Formula, Symmetry, Case, Method, Remark, Result, observed
ZnNaK2F6, Fm-3m, -, r2SCAN+SOC, -, ΔHf -2.63 eV atom⁻¹, -
Sc3GeSe2, Immm, -, HSE06, -, average DOS within approximately ±0.2 eV of the Fermi level 0.254 states/eV per atom, -
B4N2AsP, Pm, -, PBEsol, -, computed band gap 0.00 eV, -
InNaLi2Cl6, R3, -1.6% biaxial strain in the (10-10) plane, PBEsol, -, E(ε) − E(0) 1.606 meV per atom; mean in-plane normal stress in the tension-positive convention -0.753 GPa, -
Sc2MgSe, R-3m, -, optB86b-vdW, -, ΔHf -0.78 eV atom⁻¹, -
Cu2ScLaO4, P-3m1, on the lattice of YScCu2O4, r²SCAN, -, computed Eg^dir 2.451 eV, -
AlN, P42/mnm, at 6 GPa, OFR2, -, average volume per atom 10.6 A^3/atom, AlN (P63mc) at ambient pressure: volume 10.43 Å³/atom (diffraction)
VSrNO2, Ima2, -, optB88-vdW, doubtful: it includes the strain energy of another functional's geometry, ΔHf -2.54 eV atom⁻¹, -
Mg3ZnO4, C2/m, -, LDA, -, average volume per atom 9.3 A^3/atom, -
GaAl2N3, Imm2, +1% biaxial strain in the (001) plane, DD-r2SCANH, -, computed Eg^dir 5.241 eV, "GaAl2N3 (alloy, P63mc): band gap 4.87 eV (film, optical transmittance and reflectance)"
AlNbO4, P21/c, -, AM05, -, mh* (harmonic average over directions) 4.396 mₑ, -
2H-WSe2, P63/mmc, -1% uniaxial strain along [11-20], r2SCAN+rVV10, -, computed band gap 1.09 eV, unstrained WSe2 (P63/mmc): band gap 1.2 eV (indirect)
Zn2SiGeN4, Pc, -, r2SCAN+D3(BJ)-ATM, doubtful: it includes the strain energy of another functional's geometry, energy relative to the composition-weighted average of ZnSiN2 and ZnGeN2 in their Pna21 forms 2.486 meV per atom, -
Ag2PdLa, R3m, -, r²SCAN, -, average DOS within approximately ±0.2 eV of the Fermi level 0.459 states/eV per atom; mean carrier speed at the Fermi energy 5.426 10⁵ m/s, -
TaNbVN3, Amm2, -, PET-OMAD-S (machine-learned potential), -, K0 307 GPa, -
MgCaSeS, Amm2, -, PBEsol, without LO-TO splitting, highest optical phonon frequency at Γ 346 1/cm, -
Re2FeSn3, Cmmm, -, SevenNet-0 (machine-learned potential), -, ΔHf 0.18 eV atom⁻¹, -
MoAgPt, I4mm, -, PBEsol+DMFT, -, largest local d moment surviving at long times in the paramagnet 0.125 μ_B; instantaneous d-shell moment (maximum over sites) 1.804 μ_B; mass enhancement factor 1.104, -
VSe2, R3m, -, rVV10, -, lowest optical phonon frequency at Γ (imaginary shown as negative) 117.4 1/cm, -
TaScY, I4mm, -, MS-PBEl, -, average volume per atom 24.3 A^3/atom, -
Pd, Fm-3m, "+1.6% biaxial strain in the (110) plane, other dimensions held", PBEsol, -, ρ(300 K) 9.1 uOhm cm, unstrained Pd (Fm-3m): resistivity 10.8 μΩ cm (293 K)
Co2N, Pnnm, -, HLE17, -, average DOS within approximately ±0.2 eV of the Fermi level 0.787 states/eV per atom, -
V2O2IBr3, P1, -, TM, -, maximum local spin moment 1.027 μ_B, -
TaNb2S2Se4, P3m1, -, vdW-DF3-opt1, -, ΔHf -0.96 eV atom⁻¹, -